Compound; Space group; Method; Result; experimental value
rhombohedral elemental sulfur; -; MS2; "length of lattice vector a 10.966 Å; cell length c 4.787 Å"; a = 10.766, c = 4.225 Å (183 K, diffraction)
K2SiO3; P21/c; DFT-PBEsol; "b-axis length 12.793 Å; cell length c 15.675 Å; angle β between lattice vectors a and c 107.12 °"; -
LaNiO2; P4/mmm; r²SCAN+D3; spin moment at the Ni site 0.96 μB; -
RbInS2; C2/c; rev-vdW-DF2; calculated VBM–CBM gap 2.1 eV; -